Formula	Symmetry	experimental value	Theory	Atomic volume [Å^3/atom]
Rb3K2TeO6	C2/m	-	DFT (r2SCAN)	18.7
C3H5N3O2	Pna2_1	volume 9.62 Å³/atom (296 K, diffraction)	r²SCAN+rVV10	8.9